First-principles data

At the r2SCAN level, an ultrathin sheet of WMoSe3Te in C2/m, monoclinic (1-layer slab) shows a calculated electronic band gap of 1.43 eV. According to PBE+D3(BJ), CsK2Na in P4/mmm has a calculated electronic band gap of 0.00 eV. At the r2SCAN level, the (10-10) surface of cinnabar CdTe in P3121, trigonal (17.0 Å slab) shows a calculated electronic band gap of 0.98 eV. Experiment gives bulk CdTe (zincblende, F-43m) a band gap of 1.56 eV (300 K). According to HSE06@PBE, BiSb3S2Te4 in Cm (remark: doubtful: the step to a band edge, which was taken from another method's bands, may not hold here) has a calculated electronic band gap of 0.00 eV. According to HSE06, K2ReICl5 in I4mm has a calculated electronic band gap of 2.72 eV. At the SCAN level, GaAl2PSb2 in P3m1, trigonal shows a calculated electronic band gap of 0.38 eV. According to AM05, Nb2O5 in Pmmn, orthorhombic has a calculated electronic band gap of 2.17 eV. As measured, Nb2O5 (U3O8 type) has a band gap of 3.3 eV. According to PBEsol, TaNb2C3 in I4/mmm has a calculated electronic band gap of 0.00 eV. At the PBEsol level, the (001) surface of β-Na3PS4 (17.3 Å slab) shows a calculated electronic band gap of 2.27 eV. Experiment gives bulk Na3PS4 (P-421c) a band gap of 4.05 eV (powder, UV-vis diffuse reflectance). At the LDA level, Fe2GeO4 in Fd-3m, cubic shows a calculated electronic band gap of 0.00 eV. In experiments on it, the optical gap is 2.3 eV (spinel, single crystal, approximate, optical absorption edge). According to PBEsol, In3GaAl2P2As4 in P1, triclinic has a calculated electronic band gap of 0.66 eV. At the HSE06@PBE level, GaS in P-6m2 shows a calculated electronic band gap of 2.26 eV. When GaS (phase not stated) is measured, the band gap is 2.53 eV (single crystal, 298 K, indirect). At the PBE level, the (110) surface of Ni2AuSn in Fm-3m, cubic (4.3 Å slab) shows a calculated electronic band gap of 0.00 eV. At the LDA level, the (010) surface of γ-AlH3 (3.7 Å slab) shows a calculated electronic band gap of 2.97 eV. Experimentally, bulk AlH3 (R-3c) has an optical gap of 3.72 eV (powder, UV-vis diffuse reflectance absorption edge). According to PBEsol, ZrTiSe2S2 in Cmmm, orthorhombic has a calculated electronic band gap of 0.00 eV. According to PBE0@PBE, SrCaMg2O8 in P-1, triclinic has a calculated electronic band gap of 6.09 eV.